Relaxed structures from a DFT study of interstitial Ni in Sb2S3 (Pnma)

They can include metastable forms and reference structures, such as a clean host or a free molecule. Learned potentials proposed many of the starting structures, and made any amorphous part.

A periodic cell (NiS36Sb24, charge -1, atomic moments summing to 0.6 μB), relaxed in r2SCAN+rVV10:
61
Lattice="0 0 -11.2231 0 -11.4668 0 -11.522 0 0" pbc="T T T"
Sb -9.584 -6.85 -10.508
Sb -5.73 -6.842 -10.498
Sb -1.889 -6.804 -10.499
S -9.675 -1.363 -10.167
S -1.939 -1.376 -10.182
S -5.734 -1.348 -10.154
S -9.589 -9.109 -9.498
S -5.747 -9.116 -9.519
S -1.91 -9.118 -9.502
Sb -3.862 -2.53 -8.977
Sb -0.001 -2.54 -8.987
Sb -7.694 -2.473 -8.93
S -11.507 -6.219 -8.726
S -7.657 -6.207 -8.73
S -3.829 -6.219 -8.728
S -7.696 -0.423 -7.472
S -3.783 -0.515 -7.376
S -0.042 -0.521 -7.375
Sb -7.649 -8.259 -7.257
Sb -3.77 -8.276 -7.265
Sb -0.003 -8.282 -7.276
S -9.507 -3.46 -6.652
S -5.859 -3.453 -6.682
S -1.907 -3.477 -6.535
S -9.589 -7.2 -5.976
S -5.7 -7.197 -5.958
S -1.891 -7.162 -5.969
Sb -9.535 -1.197 -5.674
Sb -5.806 -1.218 -5.657
Sb -1.909 -1.135 -5.674
Ni -7.66 -3.155 -5.315
Sb -11.511 -4.497 -4.885
Sb -3.814 -4.52 -4.832
S -7.697 -10.005 -4.59
S -3.845 -9.997 -4.583
S -0.018 -10.012 -4.596
Sb -7.641 -5.462 -4.424
S -11.434 -2.273 -3.88
S -3.927 -2.262 -3.888
Sb -9.611 -8.896 -3.367
Sb -5.784 -8.866 -3.365
S -7.679 -2.22 -3.36
Sb -1.928 -8.889 -3.347
S -1.916 -5.149 -3.126
S -9.666 -5.3 -2.897
S -5.638 -5.275 -2.884
S -9.612 -10.896 -1.787
S -5.755 -10.88 -1.795
S -1.908 -10.894 -1.797
Sb -9.515 -3.103 -1.688
Sb -5.804 -3.063 -1.665
Sb -1.907 -3.187 -1.434
S -11.506 -7.957 -1.025
S -7.683 -7.981 -1.035
S -3.833 -7.967 -1.049
S -7.646 -4.143 -0.276
S -3.75 -4.278 -0.203
S -0.081 -4.303 -0.199
Sb -7.676 -10.251 -0.07
Sb -3.834 -10.221 -0.05
Sb -0.003 -10.227 -0.045

A periodic cell (NiS36Sb24, charge +4), relaxed in r2SCAN+rVV10:
61
Lattice="0 0 -11.2231 0 -11.4668 0 -11.522 0 0" pbc="T T T"
Sb -7.796 -10.269 -11.128
Sb -9.75 -6.974 -10.508
Sb -5.913 -6.954 -10.473
Sb -2.025 -6.897 -10.359
S -9.458 -1.548 -10.169
S -5.555 -1.447 -10.078
S -1.758 -1.411 -10.117
S -2.07 -9.28 -9.615
S -5.921 -9.273 -9.519
S -9.712 -9.198 -9.436
Sb -11.379 -2.725 -9.067
Sb -7.481 -2.69 -8.975
Sb -3.66 -2.552 -8.796
S -3.954 -6.355 -8.725
S -7.771 -6.276 -8.735
S -0.178 -6.287 -8.731
S -11.341 -0.488 -7.452
S -7.511 -0.498 -7.534
Sb -7.809 -8.271 -7.261
S -3.605 -0.505 -7.3
Sb -0.131 -8.296 -7.053
Sb -3.974 -8.28 -6.991
S -9.385 -3.541 -6.767
S -5.575 -3.396 -6.55
S -1.674 -3.4 -6.491
Sb -9.394 -1.23 -6.227
S -9.707 -7.163 -5.935
S -5.915 -7.187 -5.882
S -2.036 -7.085 -5.87
Sb -1.731 -1.113 -5.574
Sb -5.499 -1.155 -5.52
Sb -3.535 -4.466 -4.87
Sb -7.428 -4.548 -4.726
Sb -11.183 -4.434 -4.686
S -0.195 -9.887 -4.609
S -8.092 -10.376 -4.528
S -3.942 -9.94 -4.513
S -3.676 -2.166 -3.849
Ni -9.194 -0.725 -3.838
S -7.474 -2.195 -3.722
S -11.088 -2.066 -3.723
Sb -9.762 -8.882 -3.332
Sb -2.046 -8.781 -3.296
Sb -5.845 -8.987 -3.091
S -5.584 -5.142 -3.056
S -1.641 -5.014 -3.071
S -9.377 -5.208 -2.961
S -9.777 -11.075 -1.983
S -5.952 -11.091 -1.783
S -2.035 -10.921 -1.83
Sb -5.574 -3.165 -1.488
Sb -9.392 -3.188 -1.406
Sb -1.759 -3.055 -1.444
S -4.133 -8.138 -1.202
S -0.051 -8.075 -1.057
S -7.836 -8.069 -1.009
S -3.633 -4.277 -0.305
S -11.395 -4.268 -0.214
S -7.431 -4.307 -0.194
Sb -3.997 -10.401 -0.146
Sb -0.271 -10.306 -0.028

A periodic cell (NiS36Sb24, charge +3, atomic moments summing to 0.9 μB), relaxed in r2SCAN+rVV10:
61
Lattice="0 0 -11.2231 0 -11.4668 0 -11.522 0 0" pbc="T T T"
Sb -11.343 -10.318 -11.158
Sb -9.375 -6.995 -10.531
Sb -5.504 -7.053 -10.379
Sb -1.738 -6.941 -10.35
S -5.947 -1.564 -10.232
S -9.725 -1.526 -10.151
S -2.348 -1.149 -10.195
Ni -3.56 -10.798 -9.53
S -9.492 -9.296 -9.512
S -5.434 -9.398 -9.383
S -1.796 -9.255 -9.337
Sb -7.818 -2.662 -8.913
Sb -4.011 -2.574 -8.928
S -7.486 -6.438 -8.742
S -11.386 -6.312 -8.7
Sb -0.102 -2.475 -8.731
S -3.702 -6.24 -8.623
S -7.814 -0.558 -7.451
S -3.982 -0.432 -7.54
S -0.196 -0.397 -7.396
Sb -7.574 -8.392 -7.102
Sb -11.372 -8.307 -7.129
Sb -3.678 -8.276 -7.106
S -9.888 -3.346 -6.829
S -5.83 -3.409 -6.687
S -2.066 -3.402 -6.626
S -9.433 -7.195 -5.917
S -5.685 -7.215 -5.873
S -1.733 -7.176 -5.852
Sb -6.043 -1.175 -5.654
Sb -9.778 -1.094 -5.746
Sb -2.044 -1.181 -5.544
Sb -3.987 -4.513 -4.92
Sb -0.159 -4.525 -4.9
Sb -7.791 -4.581 -4.775
S -7.615 -10.079 -4.555
S -3.766 -9.947 -4.615
S -11.389 -10.037 -4.532
S -7.843 -2.212 -4.012
S -3.972 -2.29 -3.865
S -0.134 -2.222 -3.938
Sb -5.702 -8.795 -3.507
Sb -1.799 -8.816 -3.418
Sb -9.507 -8.944 -3.235
S -2.023 -5.207 -3.163
S -5.928 -5.198 -3.145
S -9.712 -5.14 -3.139
S -1.806 -11.011 -1.982
S -5.669 -11.016 -1.916
S -9.472 -10.99 -1.727
Sb -2.045 -3.211 -1.675
Sb -5.883 -3.194 -1.497
Sb -9.73 -3.203 -1.447
S -3.695 -7.964 -1.195
S -11.43 -8.091 -0.98
S -7.504 -8.099 -0.932
Sb -3.712 -10.288 -0.686
S -3.94 -4.317 -0.353
S -7.791 -4.382 -0.289
S -0.142 -4.299 -0.309
Sb -7.574 -10.383 0.001

A periodic cell (NiS36Sb24, charge +2), relaxed in r2SCAN+rVV10 with forces of up to 0.12 eV/Å left:
61
Lattice="0 0 -11.2231 0 -11.4668 0 -11.522 0 0" pbc="T T T"
Sb -11.464 -10.318 -11.22
Sb -3.81 -10.299 -11.192
Sb -1.838 -6.948 -10.716
Sb -9.328 -6.93 -10.615
Sb -5.659 -6.85 -10.514
S -5.926 -1.46 -10.151
S -9.768 -1.625 -10.057
S -2.019 -1.511 -10.136
S -1.887 -9.153 -9.56
S -9.586 -9.124 -9.468
S -5.625 -9.107 -9.446
Sb -0.199 -2.733 -8.968
S -3.802 -6.138 -8.867
Sb -3.994 -2.562 -8.876
S -11.429 -6.3 -8.826
S -7.599 -6.27 -8.77
Sb -7.743 -2.654 -8.818
Ni -0.956 -4.934 -7.565
Sb -3.766 -8.129 -7.408
S -0.091 -0.742 -7.375
S -3.936 -0.546 -7.356
Sb -11.39 -8.309 -7.279
S -7.739 -0.616 -7.337
Sb -7.596 -8.323 -7.241
S -2.248 -3.522 -6.574
S -9.634 -3.553 -6.547
S -5.816 -3.54 -6.536
S -1.675 -6.686 -6.362
S -9.517 -7.229 -5.975
S -5.699 -7.198 -5.996
Sb -9.633 -1.284 -5.586
Sb -5.817 -1.242 -5.605
Sb -1.936 -1.205 -5.648
Sb -7.709 -4.608 -4.836
Sb -3.934 -4.686 -4.695
S -7.655 -10.084 -4.64
S -3.783 -10.005 -4.609
S -0.01 -10.017 -4.628
Sb -11.478 -4.651 -4.634
S -3.895 -2.395 -3.785
S -7.76 -2.347 -3.832
S -0.086 -2.323 -3.84
Sb -9.571 -8.971 -3.406
Sb -5.722 -8.939 -3.436
Sb -1.887 -8.988 -3.22
S -9.633 -5.263 -2.977
S -5.855 -5.269 -3.002
S -1.937 -5.297 -2.983
S -9.555 -10.996 -1.794
S -1.879 -10.996 -1.751
S -5.749 -10.936 -1.797
Sb -5.802 -3.191 -1.572
Sb -1.986 -3.205 -1.578
Sb -9.628 -3.193 -1.482
S -11.47 -8.083 -1.07
S -3.796 -8.068 -1.062
S -7.633 -8.037 -1.038
S -7.732 -4.318 -0.264
S -3.897 -4.28 -0.301
S -0.049 -4.29 -0.211
Sb -7.636 -10.352 -0.142

A periodic cell (NiS36Sb24, charge +2), relaxed in r2SCAN+rVV10 with forces of up to 0.17 eV/Å left:
61
Lattice="0 0 -11.2231 0 -11.4668 0 -11.522 0 0" pbc="T T T"
Sb -11.318 -10.272 -11.153
Sb -9.296 -6.979 -10.505
Sb -5.427 -7.098 -10.381
Sb -1.647 -6.915 -10.348
S -6.017 -1.575 -10.222
S -9.78 -1.483 -10.167
S -2.325 -1.171 -10.128
Ni -3.509 -10.841 -9.47
S -9.445 -9.285 -9.516
S -5.364 -9.454 -9.388
S -1.714 -9.185 -9.312
Sb -7.9 -2.655 -8.92
Sb -4.079 -2.597 -8.941
Sb -0.202 -2.421 -8.803
S -7.423 -6.44 -8.741
S -11.304 -6.252 -8.69
S -3.667 -6.259 -8.624
S -4.015 -0.454 -7.567
S -7.873 -0.567 -7.436
S -0.211 -0.4 -7.37
Sb -11.338 -8.297 -7.195
Sb -7.539 -8.392 -7.084
Sb -3.636 -8.297 -7.127
S -9.896 -3.361 -6.764
S -5.889 -3.411 -6.693
S -2.102 -3.404 -6.643
S -9.373 -7.187 -5.904
S -5.64 -7.229 -5.87
S -1.693 -7.198 -5.875
Sb -6.09 -1.178 -5.656
Sb -9.827 -1.124 -5.686
Sb -2.129 -1.165 -5.597
Sb -4.049 -4.519 -4.916
Sb -0.197 -4.511 -4.939
Sb -7.867 -4.552 -4.814
S -3.741 -9.969 -4.605
S -7.588 -10.073 -4.55
S -11.365 -10.038 -4.545
S -7.852 -2.206 -3.974
S -4.016 -2.291 -3.867
S -0.196 -2.237 -3.926
Sb -5.666 -8.817 -3.459
Sb -1.773 -8.854 -3.393
Sb -9.488 -8.938 -3.248
S -5.965 -5.197 -3.157
S -2.068 -5.203 -3.176
S -9.754 -5.143 -3.147
S -1.765 -11.022 -1.969
S -5.65 -11.01 -1.923
S -9.464 -10.981 -1.733
Sb -2.09 -3.21 -1.696
Sb -9.761 -3.187 -1.499
Sb -5.924 -3.197 -1.529
S -3.647 -8.006 -1.167
S -11.387 -8.05 -0.981
S -7.463 -8.093 -0.946
Sb -3.677 -10.338 -0.61
S -3.982 -4.303 -0.352
S -7.84 -4.364 -0.304
S -0.169 -4.26 -0.322
Sb -7.529 -10.384 -0.029

A periodic cell (NiS36Sb24, charge +1, atomic moments summing to 0.9 μB), relaxed in r2SCAN+rVV10 with forces of up to 0.18 eV/Å left:
61
Lattice="0 0 -11.2231 0 -11.4668 0 -11.522 0 0" pbc="T T T"
Sb -7.741 -10.279 -11.203
Sb -9.629 -6.923 -10.464
Sb -5.796 -6.944 -10.501
Sb -1.978 -6.904 -10.472
S -9.651 -1.467 -10.194
S -5.821 -1.515 -10.196
S -1.97 -1.5 -10.178
S -9.614 -9.197 -9.494
S -5.782 -9.223 -9.523
Ni -2.552 -11.053 -9.238
S -1.756 -9.078 -9.214
Sb -3.952 -2.704 -8.936
Sb -7.746 -2.594 -8.939
Sb -0.016 -2.599 -8.896
S -7.685 -6.255 -8.746
S -3.884 -6.262 -8.734
S -11.494 -6.208 -8.709
S -3.765 -0.533 -7.603
S -7.752 -0.538 -7.426
S -0.049 -0.533 -7.44
Sb -11.483 -8.221 -7.184
Sb -7.676 -8.241 -7.172
Sb -3.845 -8.251 -7.139
S -1.944 -3.466 -6.651
S -5.74 -3.398 -6.715
S -9.644 -3.428 -6.644
S -1.913 -7.16 -5.919
S -9.506 -7.111 -5.869
S -5.764 -7.143 -5.896
Sb -1.984 -1.184 -5.698
Sb -9.688 -1.142 -5.689
Sb -5.94 -1.194 -5.635
Sb -3.875 -4.558 -4.885
Sb -0.015 -4.534 -4.925
Sb -7.721 -4.562 -4.847
S -7.709 -10.038 -4.575
S -3.885 -10.049 -4.61
S -0.029 -10.023 -4.589
S -7.673 -2.212 -3.967
S -3.875 -2.295 -3.899
S -0.044 -2.273 -3.922
Sb -1.96 -8.968 -3.314
Sb -9.644 -8.91 -3.33
Sb -5.786 -8.949 -3.338
S -1.935 -5.221 -3.162
S -5.797 -5.198 -3.125
S -9.581 -5.134 -3.142
S -9.628 -10.973 -1.817
S -5.831 -10.998 -1.828
S -1.951 -11.017 -1.83
Sb -1.932 -3.188 -1.726
Sb -5.77 -3.19 -1.578
Sb -9.611 -3.147 -1.526
S -0.055 -8.06 -1.03
S -7.704 -8.049 -1.029
S -3.784 -8.077 -0.931
S -3.822 -4.286 -0.367
S -0.005 -4.274 -0.371
S -7.696 -4.308 -0.319
Sb -11.507 -10.359 -0.161
Sb -3.976 -10.4 -0.094

A periodic cell (NiS36Sb24, charge +3, atomic moments summing to 0.8 μB), relaxed in r2SCAN+rVV10 with forces of up to 0.23 eV/Å left:
61
Lattice="0 0 -11.2231 0 -11.4668 0 -11.522 0 0" pbc="T T T"
Sb -5.884 -6.91 -10.733
Sb -1.826 -6.894 -10.731
Sb -9.619 -6.838 -10.45
S -5.916 -1.386 -10.273
S -1.713 -1.361 -10.264
S -9.58 -1.394 -10.247
Ni -3.811 -1.975 -9.775
S -5.753 -9.1 -9.602
S -1.972 -9.087 -9.607
S -9.614 -9.138 -9.53
Sb -7.688 -2.658 -9.136
Sb -11.466 -2.646 -9.112
S -7.676 -6.218 -8.804
S -0.035 -6.226 -8.8
S -3.837 -6.219 -8.707
Sb -3.819 -3.856 -8.145
S -3.794 -0.721 -7.845
S -11.417 -0.671 -7.413
S -7.689 -0.663 -7.449
Sb -0.019 -8.261 -7.28
Sb -7.663 -8.245 -7.282
Sb -3.834 -8.346 -6.931
S -1.855 -3.652 -6.711
S -5.75 -3.634 -6.68
S -9.537 -3.635 -6.452
S -9.607 -7.197 -6.001
Sb -5.649 -1.198 -6.026
S -1.893 -7.162 -5.899
S -5.766 -7.149 -5.915
Sb -1.881 -1.245 -5.917
Sb -9.538 -1.265 -5.615
S -7.709 -10.081 -4.676
S -0.056 -10.096 -4.675
S -3.881 -10.024 -4.7
Sb -11.357 -4.667 -4.718
Sb -7.722 -4.652 -4.663
Sb -3.789 -4.7 -4.331
S -7.527 -2.31 -3.961
S -0.087 -2.301 -4.014
S -3.782 -2.323 -3.753
Sb -9.639 -9.001 -3.476
Sb -1.916 -8.954 -3.375
Sb -5.834 -8.947 -3.38
S -9.568 -5.17 -2.98
S -1.885 -5.181 -2.77
S -5.678 -5.173 -2.737
S -9.624 -10.903 -1.808
S -5.78 -10.938 -1.835
S -1.942 -10.948 -1.829
Sb -1.803 -2.871 -1.646
Sb -5.792 -2.846 -1.638
Sb -9.568 -2.978 -1.481
S -7.692 -7.974 -1.093
S -3.861 -8.015 -1.134
S -0.03 -7.973 -1.09
S -7.689 -4.161 -0.356
S -11.426 -4.181 -0.334
Sb -7.693 -10.256 -0.061
Sb -0.059 -10.256 -0.061
Sb -3.875 -10.247 -0.071
S -3.795 -3.581 -0.13

A periodic cell (NiS36Sb24, charge -1, atomic moments summing to 0.7 μB), relaxed in r2SCAN+rVV10 with forces of up to 0.18 eV/Å left:
61
Lattice="0 0 -11.2231 0 -11.4668 0 -11.522 0 0" pbc="T T T"
Sb -7.724 -10.46 -11.191
Sb -9.515 -6.893 -10.551
Sb -5.85 -6.9 -10.572
Sb -1.919 -6.828 -10.49
S -5.912 -1.268 -10.362
S -1.921 -1.388 -10.305
S -9.486 -1.267 -10.34
S -1.921 -9.128 -9.523
S -9.654 -9.09 -9.44
S -5.703 -9.092 -9.429
Sb -3.627 -2.86 -9.232
Sb -0.221 -2.871 -9.204
Sb -7.689 -2.477 -9.195
S -7.677 -6.215 -8.744
S -3.671 -6.125 -8.642
S -0.159 -6.119 -8.646
Ni -1.931 -4.545 -8.292
S -3.775 -0.688 -7.426
S -0.073 -0.692 -7.421
S -7.673 -0.566 -7.395
Sb -7.661 -8.268 -7.255
Sb -3.795 -8.228 -7.173
Sb -0.01 -8.223 -7.169
S -9.61 -3.558 -6.559
S -5.727 -3.561 -6.552
S -1.914 -3.596 -6.345
S -9.577 -7.155 -5.957
S -5.739 -7.151 -5.966
S -1.897 -7.184 -5.808
Sb -9.642 -1.242 -5.753
Sb -5.73 -1.24 -5.753
Sb -1.931 -1.142 -5.756
Sb -11.444 -4.63 -4.762
Sb -7.667 -4.568 -4.847
Sb -3.885 -4.63 -4.769
S -7.7 -10.015 -4.615
S -3.882 -10.006 -4.547
S 0.001 -10.008 -4.549
S -7.674 -2.309 -3.859
S -11.489 -2.354 -3.785
S -3.855 -2.365 -3.771
Sb -9.592 -8.91 -3.338
Sb -5.804 -8.894 -3.338
Sb -1.94 -8.902 -3.291
S -1.901 -5.255 -3.019
S -9.539 -5.223 -3.003
S -5.795 -5.221 -3.001
S -9.565 -10.903 -1.773
S -5.813 -10.88 -1.771
S -1.928 -10.916 -1.754
Sb -1.901 -3.112 -1.761
Sb -9.551 -3.106 -1.619
Sb -5.784 -3.098 -1.64
S -11.49 -7.993 -1.047
S -3.881 -7.99 -1.046
S -7.67 -7.933 -0.926
S -11.51 -4.234 -0.354
S -3.812 -4.224 -0.361
S -7.666 -4.25 -0.283
Sb -3.874 -10.233 -0.003
Sb -0.032 -10.231 -0.003

A periodic cell (NiS72Sb48, charge +2), relaxed in r2SCAN+rVV10:
121
Lattice="0 11.4668 -11.2231 0 -11.4668 -11.2231 -11.522 0 -11.2231" pbc="T T T"
S -11.439 -0.519 -29.763
Sb -11.484 3.18 -29.652
Sb -9.462 -1.237 -27.982
S -11.466 1.434 -26.979
S -7.624 1.379 -27.03
S -7.529 -2.33 -26.379
S -11.444 -2.27 -26.266
Sb -9.537 2.502 -25.762
S -9.571 -5.209 -25.442
S -9.567 6.258 -25.437
S -9.528 0.521 -24.198
S -5.736 0.503 -24.174
Sb -9.475 -3.139 -23.933
Sb -5.7 -3.135 -23.923
S -11.489 3.438 -23.466
S -11.511 -8.005 -23.413
S -7.646 3.461 -23.415
S -11.418 -4.231 -22.763
S -7.716 7.238 -22.765
S -7.625 -4.273 -22.658
S -11.51 7.188 -22.654
Sb -11.505 1.171 -22.456
Sb -7.645 1.174 -22.431
Sb -3.823 1.188 -22.432
Sb -5.845 4.535 -21.793
Sb -9.524 -6.895 -21.629
Sb -9.641 4.573 -21.625
S -9.524 -1.429 -21.368
S -9.614 10.037 -21.369
S -5.725 -1.43 -21.316
S -1.891 -1.431 -21.315
S -9.56 -9.173 -20.672
S -9.596 2.293 -20.671
S -5.732 2.338 -20.701
S -1.906 2.335 -20.699
Sb -11.447 -2.635 -20.29
Sb -7.687 8.829 -20.299
Sb -7.625 -2.549 -20.052
Sb -3.804 -2.538 -20.067
Sb -11.511 8.924 -20.038
S -11.48 -6.256 -19.936
S -7.62 -6.265 -19.901
S -3.817 -6.279 -19.933
S -3.82 5.111 -19.858
S -7.676 5.211 -19.936
S -11.488 -0.646 -18.603
S -7.634 10.829 -18.62
S -7.689 -0.53 -18.54
S -3.803 -0.525 -18.532
Sb -7.633 -8.292 -18.376
Sb -11.518 3.167 -18.372
Sb -7.668 3.179 -18.433
Sb -3.815 3.053 -18.099
S -5.752 7.792 -17.866
S -9.545 -3.542 -17.708
S -5.747 -3.436 -17.74
S -1.864 -3.432 -17.749
S -9.582 7.928 -17.711
Sb -5.625 10.195 -17.18
S -9.566 -7.2 -17.134
S -5.717 -7.178 -17.109
S -1.912 -7.179 -17.109
S -9.59 4.263 -17.134
S -5.763 4.261 -17.082
S -1.868 4.266 -17.082
Sb -9.624 -1.227 -16.784
Sb -5.752 -1.148 -16.803
Sb -1.823 -1.142 -16.819
Sb -7.604 -4.519 -16.07
Sb -0.004 -4.512 -16.081
Sb -11.364 -4.683 -15.896
Sb -7.757 6.783 -15.884
S -3.817 -10.118 -15.794
Sb -3.8 -4.569 -15.795
S -7.69 1.432 -15.755
S -3.814 1.506 -15.761
Sb -3.804 6.707 -15.64
S -7.68 -2.275 -15.039
S -3.808 -2.232 -14.974
S -3.801 9.041 -14.968
Sb -5.716 -8.99 -14.542
Sb -1.922 -8.987 -14.543
Sb -9.619 2.499 -14.539
Sb -5.801 2.569 -14.461
Sb -1.833 2.57 -14.459
S -5.68 -5.135 -14.114
S -1.929 -5.138 -14.111
S -5.768 6.177 -14.081
S -1.847 6.172 -14.085
S -1.902 -10.963 -12.951
S -9.634 0.522 -12.972
S -5.741 0.521 -13
S -1.895 0.52 -12.998
Sb -5.843 -2.934 -12.836
Sb -1.766 -2.941 -12.827
Sb -9.663 -3.141 -12.698
Sb -1.913 8.325 -12.706
S -3.818 -8.026 -12.23
S -7.669 3.438 -12.249
S -3.817 3.427 -12.236
S -3.808 -3.611 -11.356
S -3.808 7.233 -11.426
Sb -0.005 -10.293 -11.206
Sb -7.663 1.176 -11.234
Sb -3.823 1.164 -11.231
Sb -1.798 -6.935 -10.568
Sb -5.724 4.543 -10.464
Sb -1.91 4.54 -10.47
S -5.908 -1.401 -10.275
S -1.705 -1.401 -10.269
Ni -3.81 -1.979 -9.796
S -5.741 2.264 -9.5
S -1.896 2.263 -9.502
S -0.012 5.196 -8.677
Sb -3.795 -3.872 -8.179
S -3.796 -0.795 -7.82
Sb -3.812 3.193 -7.158
S -1.849 -3.684 -6.616
Sb -1.923 -1.301 -5.862
S -0.016 1.376 -4.584
S -0.089 -2.322 -3.942

A periodic cell (NiS72Sb48, charge +4), relaxed in r2SCAN+rVV10:
121
Lattice="0 11.4668 -11.2231 0 -11.4668 -11.2231 -11.522 0 -11.2231" pbc="T T T"
Sb -11.458 3.228 -29.677
Sb -9.663 -1.086 -28.125
S -11.459 1.436 -27.057
S -7.67 1.483 -26.954
S -11.465 -2.252 -26.375
S -7.684 -2.206 -26.361
Sb -9.603 2.561 -25.706
S -9.559 -5.168 -25.523
S -9.637 6.307 -25.516
S -9.577 0.516 -24.206
S -5.74 0.552 -24.203
Sb -9.606 -3.166 -23.933
Sb -5.754 -3.168 -23.944
S -11.493 -8.009 -23.429
S -7.697 3.455 -23.425
S -7.664 -4.32 -22.734
S -7.646 7.247 -22.73
Sb -7.638 1.177 -22.453
Sb -3.832 1.213 -22.465
Sb -11.423 1.148 -22.444
Sb -9.489 -6.936 -21.743
Sb -9.695 4.528 -21.744
Sb -5.787 4.622 -21.678
S -5.725 -1.446 -21.457
S -1.945 -1.444 -21.455
S -9.557 -1.461 -21.362
S -9.63 10.015 -21.356
S -9.515 -9.228 -20.748
S -9.673 2.24 -20.743
S -5.769 2.354 -20.676
S -1.896 2.356 -20.674
Sb -7.628 -2.559 -20.161
Sb -3.835 -2.545 -20.164
S -11.424 -6.233 -19.966
S -7.762 5.233 -19.967
S -7.559 -6.365 -19.95
Sb -11.417 -2.42 -19.892
S -3.832 5.293 -19.939
Sb -7.762 9.057 -19.889
S -3.839 -6.289 -19.827
S -7.604 -0.497 -18.661
S -3.837 -0.515 -18.654
S -0.065 -0.494 -18.65
S -7.667 11.126 -18.562
Sb -7.729 3.227 -18.457
Sb -3.831 3.209 -18.544
Sb -7.647 -8.315 -18.271
S -9.714 -3.305 -18.074
S -9.478 8.166 -18.072
S -5.743 -3.439 -17.843
S -1.933 -3.436 -17.84
S -5.755 8.123 -17.843
S -9.637 4.328 -17.151
S -5.799 4.288 -17.19
S -1.866 4.292 -17.192
S -9.554 -7.135 -17.146
S -5.775 -7.141 -17.053
S -1.897 -7.146 -17.059
Sb -9.529 -1.084 -16.918
Sb -5.748 -1.146 -16.892
Sb -1.934 -1.14 -16.894
Sb -5.823 10.337 -16.747
Sb -3.835 -4.489 -16.227
Sb -3.836 6.965 -16.068
Sb -7.659 -4.568 -15.981
Sb -0.014 -4.568 -15.984
Sb -7.638 6.937 -16.029
S -3.833 1.528 -15.95
S -7.73 1.431 -15.835
S -3.834 -9.959 -15.722
S -7.732 -2.25 -15.158
S -3.84 -2.301 -15.099
S -11.505 -2.205 -15.142
S -3.832 9.224 -15.079
Sb -5.784 2.663 -14.792
Sb -1.885 2.669 -14.798
Sb -5.747 -8.854 -14.453
Sb -1.922 -8.855 -14.453
Sb -9.59 2.558 -14.492
S -5.813 -5.195 -14.345
S -1.864 -5.195 -14.349
S -5.766 6.285 -14.347
S -1.901 6.287 -14.343
S -5.792 0.465 -13.279
S -1.88 0.481 -13.274
S -1.928 -10.918 -12.983
S -9.617 0.518 -12.985
Sb -5.753 -3.164 -12.858
Sb -1.928 -3.164 -12.861
Sb -9.588 -3.16 -12.699
Sb -1.921 8.302 -12.717
S -3.831 3.483 -12.489
S -3.832 -7.978 -12.211
S -7.6 3.394 -12.208
S -0.071 3.392 -12.203
Sb -3.841 1.154 -12.042
S -3.839 -4.266 -11.612
S -3.835 7.115 -11.562
S -0.032 -4.218 -11.516
S -0.005 7.156 -11.502
Sb -0.03 -10.288 -11.237
Sb -7.764 1.152 -11.222
Sb -1.867 -6.848 -10.461
Sb -5.672 4.411 -10.354
Sb -2 4.416 -10.343
S -5.442 -1.134 -10.139
S -2.24 -1.129 -10.145
Ni -3.841 0.499 -9.676
S -5.607 2.064 -9.382
S -2.071 2.067 -9.377
Sb -0.036 8.921 -8.935
Sb -3.833 -2.547 -8.831
S -0.111 5.103 -8.726
S -3.836 -0.398 -7.456
S -0.001 -0.343 -7.349
Sb -0.021 3.149 -7.055
Sb -3.836 3.172 -7.016
S -1.917 -3.346 -6.623
Sb -1.838 -1.136 -5.525
Sb -0.033 -4.532 -4.8
S -0.001 1.481 -4.514
